Calculations on the (110) surface of Mo (Im-3m) (unreconstructed) with RPBE on rescaled PBEsol geometries (remark: not checked against measurements) yield an E_vac − EF of 4.4 eV. As measured, it has a work function of 4.95 eV ((110) face).

Calculations on Cu(110) with r2SCAN+rVV10 yield an E_vac − EF of 4.4 eV.